Simulation summary

We ran PET-MAD-S 1.6 (machine-learned potential) on Ru2PtIn (No. 139) and found that its mean atomic volume is 15 A^3/atom. When Mo3Ag (Cmmm) is calculated with SCAN, the density of electronic states g(E) within roughly 0.2 eV on either side of the Fermi level is 0.600 states/eV per atom and the average Fermi velocity is 6.140 10⁵ m/s. When Hf2Cu2Si2AsP (No. 99) is calculated with r²SCAN-L, the formation energy from the elements is -0.6 eV per atom. We ran GW (G₀W₀@HSE06) on Ba4PbO5 (I4) and found that its theoretical direct band gap is 4.045 eV. We ran PBEsol on rock-salt indium monophosphide (ε_biax = -0.5% in the (110) plane) and found that its density of electronic states g(E) within roughly 0.2 eV on either side of the Fermi level is 0.526 states/eV per atom, its average Fermi velocity is 7.509 10⁵ m/s, its strain energy is 0.513 meV per atom and its average in-plane stress (tensile positive) is -0.815 GPa. When VSe (vanadium(II) selenide) (No. 194) (ε_biax = -2.4% in the (0001) plane) is calculated with LDA+SOC (remark: not the ground state), the density of electronic states g(E) within roughly 0.2 eV on either side of the Fermi level is 1.397 states/eV per atom, the largest atomic spin magnetic moment is 1.960 Bohr magnetons and the largest magnitude of the atomic orbital moment μ_L is 0.044 Bohr magnetons. We ran r²SCAN+D3(BJ) on MgLaScCd (No. 216) (+1% [100] uniaxial strain) and found that its mean atomic volume is 26 A^3/atom. When Pb2Sn2Se2STe (No. 8) (ε_biax = +3% in the (001) plane) is calculated with PET-OMat-S (machine-learned potential), the lowest zone-center optical phonon frequency (negative if imaginary) is -32.18 cm^-1. We ran OFR2 on YZrInGa (No. 99) (constrained to the ScZrInGa lattice) and found that its density of electronic states g(E) within roughly 0.2 eV on either side of the Fermi level is 0.818 states/eV per atom. We ran PET-MAD-S 1.6 (machine-learned potential) on Cd2Mg3S2Te3 (No. 160) and found that its mean atomic volume is 30 A^3/atom. We ran LAK on Pd3Ag (No. 221) and found that its theoretical band gap is 0.0 eV. When Mo5Ru3 (No. 65) (constrained to the Ta5Ru3 lattice) is calculated with optB88-vdW, the density of electronic states g(E) within roughly 0.2 eV on either side of the Fermi level is 1.062 states/eV per atom. When BaLaZn3In (No. 156) is calculated with PBEsol+SOC, the theoretical band gap is 0.0 eV. We ran r2SCAN on MgPtPdAl (No. 216) and found that its mean atomic volume is 15 A^3/atom. We ran r2SCAN on Ga2Al2BP5 (R3m) (remark: doubtful) and found that its static dielectric constant is 10. When BeHgS2 (I-42d) is calculated with PBEsol, the static dielectric constant is 14. We ran HSE06 on Al2TeSe4 (No. 87) (-1% [110] uniaxial strain) and found that its theoretical direct band gap is 2.631 eV. When Al5GaSn (No. 123) is calculated with HSE06, the formation energy from the elements is 0.2 eV per atom. When La4CuZn (No. 123) is calculated with PET-OMAD-S (machine-learned potential) (remark: doubtful: it relaxed to a cell whose proportions differ from the given one's by over 8%), the G_VRH is 11.53 GPa, the isotropic Young's modulus in the Voigt–Reuss–Hill (VRH) scheme is 31.08 GPa, the C11 is 49.80 GPa, the C12 is 40.37 GPa, the C13 is 23.75 GPa and the C33 is 39.99 GPa. When FeMn4Ge3 (P4/mmm) is calculated with PBEsol, the magnetization M is 0.9 μB per atom. In the lab, Mn0.8Fe0.2Ge0.6 (alloy, P63/mcm) shows a saturation moment per atom of 1.469 μB (saturation moment per metal atom). We ran PBEsol on Sn5Pb4Si (No. 160) and found that its mean atomic volume is 36 A^3/atom. We ran PBEsol on heazlewoodite-type nickel subselenide and found that its density of electronic states g(E) within roughly 0.2 eV on either side of the Fermi level is 0.407 states/eV per atom, its orientationally averaged unscreened plasma frequency is 3.262 eV, its unscreened plasma energy in the basal plane is 3.249 eV, its unscreened plasma frequency along c is 3.288 eV, its mean ρ_0 × λ over crystal directions is 18.62 10⁻¹⁶ Ω m² and its basal-plane ρλ is 18.58 10⁻¹⁶ Ω m². We ran PET-OMAD-S (machine-learned potential) on PbSe2 (I4/mcm) (-0.75% uniaxial strain along [100]) and found that its strain energy is 0.151 meV per atom and its σ_uniaxial (tensile > 0) is -0.261 GPa. We ran Stillinger-Weber (force field) on Cd4Zn4S7Se (P3m1) and found that its mean atomic volume is 22 A^3/atom. We ran PET-OMAD-S (machine-learned potential) on half-Heusler LiMgSb (remark: without LO-TO splitting) and found that its highest-frequency Γ mode without LO–TO splitting is 273 cm^-1. When In4AlAs3Sb2 (No. 160) is calculated with HSE06, the density of electronic states g(E) within roughly 0.2 eV on either side of the Fermi level is 0.022 states/eV per atom. When Co5In (P-62m) is calculated with r2SCAN (remark: doubtful: the result may have an error that comes from the set-up or the analysis), the lowest zone-center optical phonon frequency (negative if imaginary) is -173.7 cm^-1. We ran r2SCAN on MgYAg2 (No. 225) and found that its volumetric mass density is 6.477 g/cm^3, its average distance from each atom to its closest neighbor is 3.014 Å, its length of lattice vector a is 6.961 Å and its mean Ag-site bond distance (CN = 8) is 3.014 Å. We ran HSE06 on Ga2AlPSb2 (No. 156) and found that its lowest zone-center optical phonon frequency (negative if imaginary) is 47.96 cm^-1. We ran r²SCAN+SOC on PtAl5 (No. 164) and found that its mean atomic volume is 16 A^3/atom. We ran r2SCAN on TiSi2C3 (No. 156) and found that its formation energy from the elements is -0.3 eV per atom. We ran r2SCAN on Li2PbGeS3Se (No. 8) and found that its shortest Li nearest-neighbour distance is 2.432 Å and its longest center-to-vertex distance in the Li coordination polyhedron is 2.583 Å.